Si2SnGe (space group P-4m2)
functional: DFT (PBEsol)
average volume per atom: 24.0 Å³ per atom

hexagonal Na2ZnNbO4 (space group P-6m2, hexagonal)
functional: SevenNet-l3i5 (machine-learned potential)
average volume per atom: 14.4 Å³ per atom

demicheleite-(Cl) (BiSCl) (space group Pnma, orthorhombic), +4.5% uniaxial deformation along [001], cell otherwise fixed
functional: HSE06@PBE
computed energy band gap: 2.55 eV
lab value: unstrained BiSCl (SbSI type, Pnma): band gap 1.89 eV

cubic Ba2SnTiO6 (space group Fm-3m, cubic), (001) biaxial strain, ε = +2%
functional: DFT (PBE)
D_calc: 6.308 g/cm3
mean nearest-neighbor separation: 2.195 Å
shortest O–neighbor distance in the first coordination shell: 1.966 Å
longest O–neighbour distance in the first coordination sphere: 2.143 Å
strain perpendicular to the (001) plane: -1.296 %

tetragonal Pd2GeSi (space group P4/mmm, tetragonal), at 8 GPa
functional: DFT (PBE)
average volume per atom: 14.5 Å³ per atom

cubic perovskite PbVO3
functional: r2SCAN+rVV10
remark: doubtful: it includes the strain energy of another functional's geometry
E_form: -2.20 eV per atom

rock salt TaC
functional: DFT (PBE)
remark: without LO-TO splitting
highest Γ-point phonon frequency: 544 1/cm

cubic PbCaFeNbO6 (space group F-43m, cubic)
functional: DFT (PBE)
remark: doubtful
N(E) within ~0.2 eV of EF: 0.532 states/eV per atom
electron spin polarization in an energy window around EF: -35.31 %
highest spin moment of any atom: 2.320 Bohr magnetons

wurtzite AlN (space group P63mc, hexagonal), ε_[11-20] = -4.5%, uniaxial
functional: SevenNet-l3i5 (machine-learned potential)
average volume per atom: 10.4 Å³ per atom
lab value: unstrained AlN (P63mc): volume 10.43 Å³/atom (diffraction)

Fe3CoPt3Ni5 (space group Pmmm)
functional: DFT (PBEsol)
average volume per atom: 11.9 Å³ per atom

cubic CdZnGa4O8 (space group F-43m, cubic)
functional: rSCAN
CBM effective mass: 0.24 m0

MoAl5 (space group P6322)
functional: TPSS
computed energy band gap: 0.00 eV

monoclinic MgZnO2 (space group Cm, monoclinic), ε_[010] = +1.5%, uniaxial
functional: PET-MAD-S 1.6 (machine-learned potential)
average volume per atom: 11.9 Å³ per atom

Hf3P2S3 (space group P-62m)
functional: MACE-MPA-0 (machine-learned potential)
remark: without LO-TO splitting
highest Γ-point phonon frequency: 366 1/cm

rhombohedral Fe2Co4InSi (space group R-3m, rhombohedral)
functional: PET-OMat-S (machine-learned potential)
remark: without LO-TO splitting
highest Γ-point phonon frequency: 371 1/cm

hexagonal Ni3Fe3Sn2 (space group P-6m2, hexagonal)
functional: MACE-MPA-0 (machine-learned potential)
E_form: -0.02 eV per atom

trigonal W2SSeTe2 (space group P3m1, trigonal), (0001) biaxial strain, ε = +3%
functional: r2SCAN+D3(BJ)
a: 3.480 Å
unit-cell edge length c: 13.30 Å
D_calc: 8.739 g/cm3
mean nearest-neighbor separation: 2.583 Å
shortest Te–neighbor distance in the first coordination shell: 2.718 Å
longest Te–neighbour distance in the first coordination sphere: 2.726 Å

rhombohedral Y2InGaO6 (space group R3, rhombohedral), at 16 GPa
functional: PBE0@PBE
computed energy band gap: 5.55 eV

hexagonal NbAsI (space group P-6m2, hexagonal)
functional: MACE-MPA-0 (machine-learned potential)
remark: doubtful: it includes the strain energy of another functional's geometry
E_form: -0.22 eV per atom

trigonal Sr3MgNb2O9 (space group P-3m1, trigonal), +1% uniaxial deformation along [11-20], cell otherwise fixed
functional: RPBE
computed minimum direct band gap: 2.954 eV

rhombohedral Rb3Lu2P3 (space group R-3m, rhombohedral)
functional: PET-OMAD-S (machine-learned potential)
min. optical phonon freq. at Γ (imag. as negative): -41.41 1/cm

cubic WN2 (space group Fd-3m, cubic), ε_[001] = +3%, uniaxial
functional: PET-MAD-S 1.6 (machine-learned potential)
total energy per atom referenced to zero strain: 3.079 meV atom⁻¹
σ (uniaxial, tension positive): 1.276 GPa

LiScMn2O4 (space group Pmmm)
functional: HSE06 hybrid DFT
computed energy band gap: 0.00 eV

La3YAl4O12 (space group Im-3m)
functional: PET-OMat-S (machine-learned potential)
min. optical phonon freq. at Γ (imag. as negative): -135.2 1/cm